CNCl (P-3m1) | r²SCAN+D4 | total magnetic moment per atom 0.00 μB/atom
Cu3DyS3 (R-3) | r²SCAN | enthalpy of formation -1.02 eV per atom
MnBe2F6 (C2/c) | r²SCAN+U+rVV10 | average volume per atom 11.6 A^3/atom
α-CoNaO2 | r²SCAN+rVV10 | enthalpy of formation -1.63 eV per atom
LiCN (P63mc) | r²SCAN | calculated density 1.28 g/cm³ | E_compound − E_competing phases 322 meV per atom | E_coh per atom 4.98 eV per atom [experiment: LiCN (orthorhombic, Pnma): density = 1.025 g/cm³]
IrCo7 (Fm-3m) | PBE | average volume per atom 11.5 A^3/atom
GaAg2Sc (Fm-3m) | r²SCAN | elastic shear modulus 20 GPa | Young's modulus 55 GPa
W3Ta2C4 (P63/mmc) | r²SCAN | enthalpy of formation -0.28 eV per atom
Cr3VO8H (Pm) | r²SCAN | total magnetic moment per atom 0.62 μB/atom
CdMgSiS4 (I-4) | r²SCAN | calculated density 2.88 g/cm³ | E_compound − E_competing phases 26 meV per atom | E_coh per atom 3.79 eV per atom
GaIn6Sm (P4/mmm) | r²SCAN | average volume per atom 25.0 A^3/atom
Bi2O2S (P-3m1) | r²SCAN+rVV10 | average volume per atom 18.3 A^3/atom
V4GeBC2 (P-6m2) | r²SCAN | average volume per atom 10.6 A^3/atom
Cs3SF (Pnma) | PBE | calculated minimum vertical gap between the valence and conduction bands 2.01 eV
hexagonal RbMnCl3 (P63/mmc) | r²SCAN+rVV10 | calculated density 3.24 g/cm³ | E_compound − E_competing phases -12 meV per atom | E_coh per atom 3.63 eV per atom [experiment: density = 3.09 g/cm³ (hexagonal, hexagonal BaTiO3 type, pycnometry)]
Fe3Ta3B2C (P-62m) | PBE | calculated density 12.72 g/cm³ | E_compound − E_competing phases 92 meV per atom | E_coh per atom 7.08 eV per atom | density of states at the Fermi level 0.64 per eV per atom
FeF4 (Fdd2) | r²SCAN+U | calculated density 3.64 g/cm³
VCo2O4 (I41/amd) | r²SCAN+U+rVV10 | calculated density 5.31 g/cm³ | E_compound − E_competing phases 45 meV per atom
RuLaGe3 (I4mm) | r²SCAN | elastic shear modulus 52.5 GPa | Young's modulus 135 GPa
KFeH3 (P63/mmc) | r²SCAN | enthalpy of formation -0.11 eV per atom
Cr4FeCoS8 (F-43m) | r²SCAN | average volume per atom 17.5 A^3/atom
FeCr(BO3)2 (R-3) | r²SCAN+U | calculated density 4.24 g/cm³
VLiCl3 (R3c) | r²SCAN+U | calculated density 2.77 g/cm³
PdV4TiSb2 (P-4m2) | r²SCAN | compression modulus 124 GPa
CrP2 (Cmc21), no spin | PBE | compression modulus 166 GPa
MnLiCl3 (C2/m) | r²SCAN+U | total magnetic moment per atom 0.00 μB/atom
Ag3YCl6 (R-3) | HSE06 | calculated energy gap 4.46 eV
alpha-NiS (P63/mmc) | r²SCAN+rVV10 | calculated energy gap 0.64 eV [experiment: band gap = 0.15 eV (hexagonal NiAs-type, low-temperature phase, single crystal, optical reflectivity)]
FeMnOF3 (P-1) | r²SCAN+U | average volume per atom 11.0 A^3/atom
NaGeON (Pca21) | r²SCAN | total magnetic moment per atom 0.00 μB/atom
SnCuZr (Pnma) | r²SCAN | enthalpy of formation -0.43 eV per atom
SiI2 (P-1) | rev-vdW-DF2 | enthalpy of formation -0.07 eV per atom